First-principles data

Q: What does HSE06 give for hexagonal NiCaSi2 (P63/mmc) (+1% [0001] uniaxial strain)?
A: The electronic density of states near the Fermi level (within about 0.2 eV) is 0.247 states/eV per atom, the strain energy is 0.362 meV per atom and the axial stress under uniaxial loading (tensile positive) is 0.953 GPa.

Task: estimate the rev-vdW-DF2 result for trigonal CaB2F8 (P-3m1) ((0001)-plane biaxial strain: +1.6%, cell clamped out of plane) (remark: doubtful).
Answer: directionally averaged hole effective mass (harmonic mean) 6.989 m_0

In experiments on TiSrO3 (Pm-3m), the volume is 11.91 Å³/atom (diffraction).
Task: estimate the r2SCAN result for tetragonal TiSrO3 (I4/m).
Answer: cell volume per atom 14.1 A^3/atom

Q: What does HSEsol give for FeNi5 (P4/mmm) (+2% biaxial strain in the (001) plane)?
A: The electronic density of states near the Fermi level (within about 0.2 eV) is 0.451 states/eV per atom, the electron spin polarization in an energy window around EF is -49.66 % and the maximum spin magnetic moment on a single atom is 3.210 Bohr magnetons.